formula & symmetry & system & functional & remark & result & experimental value \\
\hline
NbN & Fm-3m & - & vdW-DF3-opt2 & - & lattice constant a 4.403 Å & a = 4.394 Å (NaCl type, 298 K) \\
In₄Te₃ & Pnnm, orthorhombic & geometry optimized at the r²SCAN+rVV10 level & r²SCAN+rVV10 with independent particles and HSE06's gap, where absorption reaches 1 per μm & - & computed optical gap 0.51 eV & band gap = 0.46 eV \\
lorandite (TlAsS₂) & - & - & B3LYP & it relaxed far from the starting structure & computed least direct gap 2.99 eV & band gap = 2.25 eV (lorandite, single crystal, polarized optical spectroscopy) \\
RbSc(SeO3)2 & P63mc & - & HSEsol & - & volume 16.4 Å³/atom & volume = 16.57 Å³/atom (298 K, diffraction) \\
cubic Laves phase LuAl2 & Fd-3m & - & OFR2 & - & formation energy -0.53 eV/atom & - \\
Ruddlesden-Popper Sr₂TiO₄ & I4/mmm, tetragonal & single point on the r2SCAN geometry & HSE06 & - & computed least direct gap 3.71 eV & - \\
CsGdHgSe₃ & Cmcm, orthorhombic & - & PBE & - & spin moment of Gd 6.88 μB & - \\
CdCl2-type NiI₂ & R3̄m, rhombohedral & - & PBE & - & lattice constant a 3.965 Å; lattice constant c 21.544 Å & a = 3.91, c = 19.67 Å (C19) \\
spinel CoCr₂O₄ & Fd3̄m, cubic & - & vdW-DF2 & - & lattice constant a 8.522 Å & a = 8.329 Å \\
NaSmP₂S₆ & P2₁/c, monoclinic & single point on the r2SCAN geometry & PBE0 & 4f levels left out & computed band gap 4.50 eV & - \\
blue vitriol (CuSO₄·5H₂O) & - & - & HSE06 & - & formation energy -1.12 eV/atom & formation enthalpy = -2279.7 kJ/mol for CuSO4(H2O)5 \\
C15 ZrCr2 & Fd-3m & - & HSE06 & - & spin moment of Cr 3.43 μB & - \\
CaTa4O11 & P6322 & on the r2SCAN structure & evGW0 & - & computed least direct gap 5.81 eV & band gap = 4.5 eV (optical transmission) \\
wakefieldite-(Nd) (NdVO₄) & - & - & optB88-vdW & without LO-TO splitting & highest zone-center phonon frequency 872 cm-1 & highest zone-centre phonon = 871.1 cm⁻¹ (Raman) \\
AlB2-type MnB₂ & - & - & r²SCAN0 & - & spin moment of Mn 3.75 μB & ordered moment = 2.6 μB (for Mn, by neutron diffraction) \\
Nd₂Ti₂O₇ & P2₁, monoclinic & - & r²SCAN0 & - & static dielectric constant 33.2 & static permittivity = 36.5 ((110) layered perovskite, at microwave frequency) \\